Benchmark for LiOH (P4/nmm)

Volume. Experiment gives 9.08 Å³/atom (diffraction). Calculations give 8.34 Å³/atom with r2SCAN+D3, 10.69 Å³/atom with BLYP, 8.82 Å³/atom with vdW-DF3-opt2, 9.42 Å³/atom with HSE06, 8.84 Å³/atom with PBEsol, 8.336 Å³/atom with r2SCAN+D3(BJ), 9.43 Å³/atom with PBE0, 8.07 Å³/atom with revPBE+D3, 9.01 Å³/atom with rev-vdW-DF2, 7.954 Å³/atom with LDA, 8.89 Å³/atom with optB86b-vdW, 9.76 Å³/atom with PBE, 8.79 Å³/atom with r²SCAN and 8.814 Å³/atom with PBE+D4.

Cohesive energy. Experiment gives 1111.1 kJ/mol, or 3.8387 eV per atom (298.15 K, atomisation enthalpy at 298 K) and 266.48 kcal/mol, or 3.8519 eV per atom (single crystal, atomization enthalpy at 298.15 K). Calculations give 3.93 eV/atom with r2SCAN+rVV10, 3.74 eV/atom with RPA, on the r2SCAN+rVV10 structure, 3.89 eV/atom with r²SCAN, 3.94 eV/atom with diffusion Monte Carlo on cohesion (with LDA's fixed nodes), 3.89 eV/atom with PBE, 3.95 eV/atom with diffusion Monte Carlo, on the r2SCAN+rVV10 structure and 3.93 eV/atom with AFQMC, on the r2SCAN+rVV10 structure.

Lattice constant c. Experiment gives 4.35 Å (tetragonal), 4.33 Å (PH4I type (B10)) and 4.334 Å (red PbO type). Calculations give 4.556 Å with PBE0, 4.229 Å with LAK, 4.206 Å with r2SCAN+D4, 4.075 Å with HSE06+D3, 4.47 Å with vdW-DF2, 3.863 Å with revPBE+D3, 4.268 Å with optB86b-vdW, 4.243 Å with rVV10, 4.564 Å with HSE06, 4.6 Å with PBE, 4.28 Å with r²SCAN, 4.285 Å with PBEsol, 4.067 Å with LDA and 4.992 Å with BLYP.

Highest zone-center phonon (calculated without LO-TO splitting). In the lab it is 3678 cm⁻¹ (powder, infrared absorption). Calculations give 3732 cm⁻¹ with PBEsol+D3(BJ)-ATM, 3781 cm⁻¹ with PBE+D3(BJ), 3797 cm⁻¹ with LDA, 3835 cm⁻¹ with r2SCAN+rVV10 and 3856 cm⁻¹ with r2SCAN+D3(BJ).

Bulk modulus. Measurements give 11.4 GPa (neutron powder diffraction). Calculations give 24 GPa with r2SCAN+D4, 22 GPa with r²SCAN, 31.31 GPa with MACE-MPA-0+D3(BJ) (machine-learned potential), 26.15 GPa with PBE+D3(BJ) and 26 GPa with r2SCAN+rVV10.

Lattice constant a. In the lab it is 3.55 Å (PH4I type (B10)), 3.549 Å (tetragonal, single crystal, single-crystal neutron diffraction), 3.553 Å and 3.56 Å (PbO type). Calculations give 3.525 Å with HSE06, 3.536 Å with optB86b-vdW, 3.5 Å with r2SCANh, 3.568 Å with PBE, 3.586 Å with BEEF-vdW, 3.584 Å with BLYP, 3.422 Å with LDA, 3.524 Å with PBE0, 3.497 Å with r2SCAN+rVV10, 3.518 Å with PBEsol, 3.534 Å with B3LYP, 3.518 Å with r²SCAN, 3.501 Å with r2SCAN+D4 and 3.518 Å with vdW-DF3-opt2.